Calculated properties

Formula; Symmetry; Case; Method; Remark; Result; lab value
MoWO6; P3; 1 + 1 superlattice; LDA; -; "polycrystalline shear wave velocity 3.284 km s⁻¹; Θ_D (elastic) 480.1 K"; -
VWS4; No. 35; -; r²SCAN+rVV10; doubtful: it includes the strain energy of another functional's geometry; formation energy from the elements -1.0 eV per atom; -
InPtSi; No. 129; -; PBEsol; -; volume 18 Å3/atom; -
Po3Bi2; -; ultrathin sheet, two layers, parallel, Po over a deeper Po; r²SCAN+D3(BJ); -; adhesion energy between the two layers 0.399 J/m2; -
SrCaAg2As2; P-3m1; -; MS2; doubtful: it includes the strain energy of another functional's geometry; formation energy from the elements -0.8 eV per atom; -
WC-type tantalum carbide; No. 187; -; PBEsol; -; formation energy from the elements -0.2 eV per atom; TaC (Fm-3m): formation enthalpy = -143.09 kJ/mol (298 K)
InZnPO; No. 26; -; BEEF-vdW; -; near-Fermi-level density of states (DOS, window half-width ≈ 0.4 eV) 0.094 states/eV per atom; -
zinc cyanamide (ZnCN2); No. 166; -; LDA; -; CBM effective mass 0.72 m0; -
Ca2MoSeO8; P2/c; 2 + 2 superlattice; r2SCAN; -; "density ρ 4.157 g/cc; average nearest-neighbor distance ⟨d_NN⟩ 1.835 angstrom; lattice parameter a 5.146 angstrom; b 11.50 angstrom; cell length c 5.171 angstrom; conventional unit cell angle β 90.00 °"; -
BiCs2SbTe4; No. 6; 2 + 2 superlattice; HSE06; -; CBM effective mass 0.16 m0; -
HfTiSeTe3; Pm; -; r²SCAN+rVV10; -; near-Fermi-level density of states (DOS, window half-width ≈ 0.4 eV) 0.361 states/eV per atom; -
SnAuCu; No. 139; -; optB88-vdW; -; near-Fermi-level density of states (DOS, window half-width ≈ 0.4 eV) 0.311 states/eV per atom; -
Mn2C; No. 140; -; PET-OMat-S (machine-learned potential); -; volume 9 Å3/atom; -
SnCaSrBaO; No. 47; 1 + 1 superlattice; MACE-MPA-0+D3(BJ) (machine-learned potential); -; Θ_D (elastic) 284.1 K; -
Sn2Ir; No. 225; -; PBEsol; -; near-Fermi-level density of states (DOS, window half-width ≈ 0.4 eV) 0.435 states/eV per atom; -
B2AsP; No. 115; 1 + 1 superlattice; HSE06; -; "threshold energy for strong absorption (10 per micrometer) 4.268 eV; optical reflectance for 589 nm light 24.46 %; refractive index at 589 nm 2.957; k (589 nm) 0.003; refractive index at 193 nm 4.840; k (193 nm) 2.105"; -
YSeS; Pmmm; 1 + 1 superlattice; HSEsol; -; median of the energy distribution of optical transitions 6.063 eV; -
SnV; No. 191; -; PBEsol; -; volume 19 Å3/atom; -
ordered TaMo1.5W1.5; No. 59; 2 + 2 superlattice; EAM (force field); -; "Hill shear modulus 119.4 GPa; Young's modulus E in the Hill approximation 311.6 GPa; Voigt-Reuss-Hill Poisson ratio ν_VRH 0.305; longitudinal sound speed in the polycrystalline material 5.259 km s⁻¹; polycrystalline shear wave velocity 2.785 km s⁻¹; Θ_D (elastic) 366.3 K"; -
BiInSe2; No. 166; -; BLYP; -; formation energy from the elements -0.5 eV per atom; -
Hf2CoSb; P21/m; -; PBEsol+DMFT; -; "largest long-lived d-shell local moment in the paramagnetic state 0.124 μB; highest instantaneous on-site magnetic moment of the d electrons 1.442 μB; quasiparticle mass enhancement 1.119"; -
MgCdTe2; P-6m2; 4 + 4 superlattice; SG4; -; near-Fermi-level density of states (DOS, window half-width ≈ 0.4 eV) 0.163 states/eV per atom; -
ordered Sc0.5In0.5N; No. 113; 2 + 2 superlattice; HSE06; -; volume 16 Å3/atom; -
GaMgTi; No. 194; -; PBEsol; -; Θ_D (elastic) 465.5 K; -
Zn6CuGaTi4; No. 13; 2 + 2 superlattice; PBEsol+DMFT; -; "largest long-lived d-shell local moment in the paramagnetic state 0.760 μB; highest instantaneous on-site magnetic moment of the d electrons 1.841 μB; quasiparticle mass enhancement 1.586"; -
RhV2; No. 12; -; r2SCAN; -; near-Fermi-level density of states (DOS, window half-width ≈ 0.4 eV) 0.973 states/eV per atom; -
HgZnAg2Pd4; No. 123; 1 + 1 superlattice; SCAN; -; volume 16 Å3/atom; -
GaHg3Sr4; No. 25; -; HSE06; -; formation energy from the elements -0.5 eV per atom; -
GaMnB; No. 12; -; PBEsol; -; computed energy band gap 0.0 eV; -
Nb3Rh; Pm-3n; -; r2SCAN; -; "lattice parameter a 5.148 angstrom; density ρ 9.291 g/cc; average nearest-neighbor distance ⟨d_NN⟩ 2.650 angstrom; avg. distance from Rh to its 12 NNs 2.878 angstrom"; a = 5.115 Å (diffraction)
LaNiSnSi; Cmcm; -; OFR2; -; near-Fermi-level density of states (DOS, window half-width ≈ 0.4 eV) 0.398 states/eV per atom; -
γ′-AlCu3; -; -; WC; -; computed energy band gap 0.0 eV; -